Computed values

According to optB88-vdW, AlB7P8 (space group Pmm2) has a directional harmonic mean hole mass ⟨1/m_h*⟩⁻¹ of 0.462 m_0.

According to rev-vdW-DF2, GaAlSe3 (space group C2/m) (remark: doubtful: it includes the strain energy of another functional's geometry) has a formation energy from the elements of -0.64 eV per atom.

At the PBE level, Al2 La1 Lu1 O6 (space group Pmma) (ε_biax = -3.6% in the (010) plane, all other strains zero) shows a mean NN distance of 1.934 Å, a shortest Lu–neighbor distance in the first coordination shell of 2.180 Å and a distance from lutetium to the furthest atom in its first coordination sphere of 2.307 Å.

According to PBEsol, Bi2 O6 Pb1 Ti1 (space group R3) (ε_biax = -1% in the (0001) plane) has a lattice parameter a of 5.817 Å, a unit-cell parameter c of 15.23 Å, a density of 8.586 g/cm3, a mean NN distance of 2.090 Å, a shortest O–neighbor distance in the first coordination shell of 1.884 Å and a distance from oxygen to the furthest atom in its first coordination sphere of 2.718 Å.

According to vdW-DF-cx, LiGaO2 (space group P63/mmc) has a cell volume per atom of 11.2 A^3/atom. Measurements on LiGaO2 (Pna21) find a volume of 10.75 Å³/atom (diffraction).

According to PBE, NaMoS3 (space group Pm-3m) has a mean density of states in a window of roughly ±0.2 eV centred on E_F of 0.535 states/eV per atom.

According to PBE, CaCu5-type GdCo5 (uniaxial strain ∥ [0001]: -4.5%) has a lattice parameter a of 5.033 Å, a unit-cell parameter c of 3.776 Å, a density of 9.059 g/cm3, a mean NN distance of 2.470 Å, a shortest Co–neighbor distance in the first coordination shell of 2.382 Å and a distance from cobalt to the furthest atom in its first coordination sphere of 2.516 Å. Experiment gives unstrained GdCo5 (CaCu5 type, P6/mmm) a = 4.979, c = 3.972 Å and a density of 8.8 g/cm³.

At the PBEsol level, a freestanding sheet of S1 Se1 Sn2 shows a mean NN distance of 2.626 Å, a vertical distance between the top and bottom atoms of 2.760 Å, a lattice parameter a of 4.127 Å, a length of lattice vector b of 4.224 Å and a first-shell ⟨d⟩ at the Sn site of 2.823 Å.

According to PET-OMat-S (machine-learned potential), Li3Zn (space group Fm-3m) has a VRH shear modulus G of 7.75 GPa, an aggregate Young's modulus Y (VRH) of 20.84 GPa, a stiffness matrix element C11 of 25.13 GPa, a stiffness matrix element C12 of 21.02 GPa, a stiffness matrix element C44 of 17.20 GPa and a Poisson's ratio (Voigt–Reuss–Hill average) of 0.345.

At the LDA level, Si1 Ti1 (space group Cmmm) (ε_biax = +4.5% in the (001) plane, all other strains zero) (remark: without LO-TO splitting) shows a maximum zone-center phonon frequency (no LO-TO splitting) of 324 1/cm.

According to HSE06, a freestanding sheet of S2 Se2 Si1 Sn1 (keeping the SnGeS2Se2 lattice) (remark: doubtful) has an electron affinity χ of 5.81 eV.

At the r2SCAN level, Bi1 Sb1 Se1 Te2 (space group Imm2) shows a formation energy from the elements of -0.02 eV per atom.

According to MACE-MPA-0 (machine-learned potential), SnS2 (space group P42/mnm) has a cell volume per atom of 24.2 A^3/atom.

At the PBE level, antiperovskite La3InN (space group Pm-3m) shows a formation energy from the elements of -0.89 eV per atom.

At the PBE level, Sn7C3Ge4 (space group R3m) shows a formation energy from the elements of 0.57 eV per atom.

According to r2SCAN, Al4 As1 P2 Sb1 (space group Pmm2) (ε_biax = -3% in the (010) plane) has a cell volume per atom of 22.2 A^3/atom.

According to r2SCAN, PdAu2In3 (space group R3m) (at 2 GPa) has a cell volume per atom of 21.7 A^3/atom.

According to PBE+D3(BJ), Nb2 S7 Se1 W2 (space group P3m1) (uniaxial strain ∥ [1-100]: -1.5%) has a cell volume per atom of 18.1 A^3/atom.

At the MACE-MPA-0 (machine-learned potential) level, O6 Pb2 Sb1 Sc1 (space group P4/mmm) shows a cell volume per atom of 13.8 A^3/atom.

According to CHGNet 0.3.0 (machine-learned potential), Bi1 S1 Sb1 Te2 (space group Pm) (ε_biax = +2.25% in the (001) plane) (remark: doubtful: it relaxed to a cell whose proportions differ from the given one's by over 8%) has a cell volume per atom of 36.4 A^3/atom.

According to PBE+D4, body-centered tetragonal In (at 4 GPa) (remark: doubtful: it relaxed to a cell whose proportions differ from the given one's by over 8%) has a cell volume per atom of 24.0 A^3/atom. In the lab, In (I4/mmm) at ambient pressure shows a volume of 25.49 Å³/atom (diffraction).

According to PBE, S4 Sn1 Ti1 (space group Imma) has a cell volume per atom of 22.6 A^3/atom.

At the MEAM (force field) level, MnFe2 (space group C2/m) (+2.4% uniaxial strain along [001]) shows a cell volume per atom of 12.1 A^3/atom.

At the vdW-DF level, Co4 Fe2 Mn1 Ni5 (space group Pmmm) (uniaxial strain ∥ [001]: +2.4%) shows a mean density of states in a window of roughly ±0.4 eV centred on E_F of 1.009 states/eV per atom, a spin polarization around the Fermi energy of -22.88 % and a maximum spin magnetic moment on a single atom of 2.751 μ_B.